Computed values

NaClO3 in P213; BLYP; electronic permittivity: 2.32 [expt.: electronic permittivity = 2.26 (square of refractive index, labelled sodium D line)]
NaV2O5 in Pmmn; revPBE; electronic permittivity: 6.36 [expt.: electronic permittivity = 4.9 (single crystal, along a, 300 K, oscillator fit to infrared reflectivity)]